{"compound": "Br₆K₂V", "space_group": "C2/m, monoclinic", "method": "HSE06", "computed band gap [eV]": 1.80}
{"compound": "wolframite-type GaO₄Ta", "experiment": "band gap = 4.61 eV (powder, diffuse reflectance)", "method": "PBEsol", "computed band gap [eV]": 3.46}
{"compound": "AuBr₂ClKRb₃", "space_group": "Pm, monoclinic", "method": "MN12-SX", "computed band gap [eV]": 3.46}
{"compound": "S₂Sn (110) surface", "space_group": "I4̄2d, tetragonal", "system": "6.1 Å thick film", "experiment": "bulk S2Sn (berndtite, P-3m1): band gap = 2.1 eV", "method": "HSE06", "computed band gap [eV]": 2.14}
{"compound": "InSiTe₃", "space_group": "C2/m, monoclinic", "system": "nanosheet, 1L", "method": "HISS", "computed band gap [eV]": 1.67}
{"compound": "vacancy-ordered double perovskite Br₆Cs₂Te (111) surface", "system": "6.3 Å thick film", "experiment": "bulk Br6Cs2Te (Fm-3m): optical gap = 2.2 eV (optical)", "method": "HSE06", "computed band gap [eV]": 3.05}
{"compound": "NbRu₃Ti₂", "system": "thin film exposing the (110) face, approx. thickness: 9 Å, orientation: {110} (parent cubic basis), substitution: Ir for outermost Ru", "method": "vdW-DF3-opt1", "computed band gap [eV]": 0.00}
{"compound": "In₂Rh₂Zn (100) surface", "space_group": "P4/mbm, tetragonal", "system": "13.0 Å thick film", "method": "vdW-DF3-opt1", "computed band gap [eV]": 0.00}
{"compound": "AgCdCuGeSTe₃", "space_group": "P1, triclinic", "method": "PBEsol", "computed band gap [eV]": 0.00}
{"compound": "AlPd₂", "space_group": "I4/mmm, tetragonal", "method": "PBEsol", "computed band gap [eV]": 0.00}
{"compound": "Sc5PS4", "space_group": "Immm", "system": "(010) surface, 10.3 Å film", "method": "PBEsol", "computed band gap [eV]": 0.00}
{"compound": "La₄P₄S₃Se", "space_group": "Pmn2₁, orthorhombic", "method": "optB88-vdW", "computed band gap [eV]": 0.29}
{"compound": "As9Se2S4", "space_group": "P-1", "method": "HSE06+D3(BJ)", "computed band gap [eV]": 0.00}
{"compound": "rutile GeO2", "space_group": "P42/mnm", "system": "(100) surface, 8.9 Å film", "experiment": "bulk GeO2 (rutile, P42/mnm): band gap = 4.68 eV (10 K, optical absorption)", "method": "LDA", "computed band gap [eV]": 2.18}
{"compound": "AuGa₂Pt (010) surface", "space_group": "Pmc2₁, orthorhombic", "system": "12.7 Å thick film", "method": "HSE06", "computed band gap [eV]": 0.00}
{"compound": "GaYZr₂ (001) surface", "space_group": "Cmcm, orthorhombic", "system": "8.3 Å thick film", "method": "rMS-RPBEl", "computed band gap [eV]": 0.00}
{"compound": "MgO₅TiZr", "space_group": "C2/m, monoclinic", "method": "HSEsol", "computed band gap [eV]": 4.59}
{"compound": "Fe₂MnNi", "space_group": "P3m1, trigonal", "method": "vdW-DF-cx", "computed band gap [eV]": 0.00}
{"compound": "MgRh₄Zr₃", "space_group": "R3̄m, rhombohedral", "method": "HSE06", "computed band gap [eV]": 0.00}
{"compound": "Ag₄Ca₅Pd (110) surface", "space_group": "P4/mmm, tetragonal", "system": "5.1 Å thick film", "method": "HSE06", "computed band gap [eV]": 0.00}
{"compound": "AuNi₃Pb₆", "space_group": "C2/m, monoclinic", "method": "HSE06", "computed band gap [eV]": 0.00}
{"compound": "Hg₄MgSeTe₄", "space_group": "Imm2, orthorhombic", "method": "HSE06", "computed band gap [eV]": 0.32}
{"compound": "CuRu₃Ta₂Ti₂ (112̄0) surface", "space_group": "R3m, rhombohedral", "system": "6.6 Å thick film", "method": "HSE06", "computed band gap [eV]": 0.00}
{"compound": "orthorhombic SiAs2", "space_group": "Pbam", "system": "sheet, 2 layers", "method": "TASK", "computed band gap [eV]": 1.97}
{"compound": "IrCo2Pt", "space_group": "P4/nmm", "system": "(100) surface, 7.4 Å film", "method": "HSE06", "computed band gap [eV]": 0.00}
{"compound": "F₂OSb₂Sr₂Zr₂ (100) surface", "space_group": "I4/mmm, tetragonal", "system": "4.3 Å thick film", "method": "PBEsol", "remark": "doubtful: the gap is so narrow that the bands may be crossed or inverted", "computed band gap [eV]": 0.04}
{"compound": "BPtV (100) surface", "space_group": "Cmcm, orthorhombic", "system": "9.3 Å thick film", "method": "HSEsol", "computed band gap [eV]": 0.00}
{"compound": "Co₄Mn₂Pd₂Pt", "space_group": "C2/m, monoclinic", "method": "HSE06", "computed band gap [eV]": 0.00}
{"compound": "Al₂BaS₄ (100) surface", "space_group": "P4/nbm, tetragonal", "system": "15.3 Å thick film", "experiment": "bulk Al2BaS4 (cubic, Pa-3): band gap = 4.1 eV", "method": "PBEsol", "computed band gap [eV]": 3.55}
{"compound": "AgF", "space_group": "P6₃/mmc, hexagonal", "experiment": "AgF (Fm-3m): band gap = 2.8 eV (4.8 K)", "method": "vdW-DF3-opt1", "computed band gap [eV]": 0.00}
{"compound": "PdAuNiSn2", "space_group": "P3m1", "system": "(11-20) surface, 4.4 Å film", "method": "PBEsol", "computed band gap [eV]": 0.00}
{"compound": "OS₂W", "space_group": "P4/mmm, tetragonal", "method": "HSE06", "computed band gap [eV]": 0.00}